Computed values

compound & symmetry & case & method & result & measured \\
\hline
In$_6$S$_7$ & P2$_1$/m & r2SCAN-optimized structure & G0W0 from PBE & theoretical electronic band gap 0.95 eV & band gap 0.64 eV (single crystal, electrical conductivity and Hall coefficient against temperature) \\
orpiment (As2S3) & P21/c & - & r2SCAN0 & cell volume per atom 26.0 A^3/atom & volume 23.14 Å³/atom (diffraction) \\
B2 RuAl & - & - & DFT-LDA & bulk modulus K 234 GPa & bulk modulus 208 GPa (polycrystal, experimental column of Table 8) \\
wolframite-type MgWO$_4$ & P2/c & - & vdW-DF-cx & G (polycrystalline average) 65.6 GPa; aggregate Young's modulus 170 GPa; Poisson's ratio of a randomly oriented polycrystal 0.298; elastic stiffness coefficient c$_{11}$ 214 GPa; elastic stiffness coefficient c$_{12}$ 97.3 GPa; elastic stiffness coefficient c$_{13}$ 97.6 GPa & - \\
Cs$_2$HgSn$_3$S$_8$ & P2$_1$2$_1$2$_1$ & - & GGA-PBE & theoretical E$_g$^dir 1.79 eV & band gap 2.72 eV (orthorhombic) \\
monoclinic B2S3 & P21/c & - & PBE0 & theoretical electronic band gap 4.24 eV & B2S3 (phase not stated): band gap 3.7 eV \\
InN & - & - & PBE0 & cell volume per atom 15.4 A^3/atom & volume 15.39 Å³/atom (diffraction) \\
Sm$_2$Ti$_2$O$_5$S$_2$ & I4/mmm & - & r2SCAN+D4 & cell volume per atom 15.2 A^3/atom & volume 15.22 Å³/atom (diffraction) \\
rutile SnO$_2$ & P4$_2$/mnm & - & B3LYP & static dielectric constant ε$_0$ 11.4 & static permittivity 14 (cassiterite, natural mineral grains) \\
GaV4S8 & F-43m & - & DFT-LDA & magnetic moment 0.00 Bohr magnetons per atom & saturation moment per atom 0.062 μB \\
HfRh$_3$ & Pm$\bar{3}$m & - & r2SCANh & unit-cell edge length a 3.904 angstrom & a = 3.916 Å (Cu3Au type) \\
tenorite (CuO) & - & - & r2SCAN+D4 & theoretical E$_g$^dir 0.82 eV & - \\